{"compound": "SrAlLaIn", "space_group": "P4mm", "method": "optB88-vdW", "average volume per atom [A^3/atom]": 30.4}
{"compound": "Hf4SnC2Se", "space_group": "P-6m2", "method": "DFT (r2SCAN)", "DOS near E_F (about ±0.2 eV) [states/eV per atom]": 0.300}
{"compound": "Ag2HgGeTe4", "space_group": "I-4, #82", "system": "+1.5% biaxial strain in the (001) plane, other dimensions held", "method": "r²SCAN+D3(BJ)+SOC", "E_strain [meV per atom]": 4.082, "average in-plane stress (σ_xx + σ_yy)/2 (tensile > 0) [GPa]": 1.335}
{"compound": "KAuS", "space_group": "Pnma, #62", "method": "evGW0@r²SCAN", "calculated VBM–CBM gap [eV]": 3.55}
{"compound": "ScVB4", "space_group": "P6/mmm", "method": "r²SCAN+SOC", "DOS near E_F (about ±0.2 eV) [states/eV per atom]": 0.196}
{"compound": "LiSrSb", "space_group": "P63/mmc, #194", "method": "DFT (PBEsol)", "average volume per atom [A^3/atom]": 27.2, "experiment": "LiSrSb (Pnma): volume = 27.29 Å³/atom (diffraction)"}
{"compound": "PdO2F2", "space_group": "P-1, #2", "method": "rVV10", "average volume per atom [A^3/atom]": 13.0}
{"compound": "In4Al4NAs7", "space_group": "R3m", "system": "at 3 GPa", "method": "HISS", "calculated VBM–CBM gap [eV]": 0.38}
{"compound": "InAs", "space_group": "P4/nmm", "method": "vdW-DF-cx", "lowest q = 0 optical phonon frequency ν_opt (minus sign if imaginary) [1/cm]": 61.27}
{"compound": "PbBi2ZrO6", "space_group": "R3", "method": "MACE-MPA-0 (machine-learned potential)", "average volume per atom [A^3/atom]": 16.7}
{"compound": "K2Li2SnTe4", "space_group": "Fmm2, #42", "system": "+1.2% biaxial strain in the (001) plane", "method": "DFT (r2SCAN)", "a-axis length [Å]": 12.52, "b-axis lattice constant [Å]": 12.65, "c [Å]": 7.477, "crystal density [g cm⁻³]": 4.044, "mean nearest-neighbor separation [Å]": 2.974, "minimum first-shell distance around Sn [Å]": 2.770}
{"compound": "Zr8TaW", "space_group": "P-1, #2", "method": "hybrid DFT (HSE06)", "incompressibility [GPa]": 100}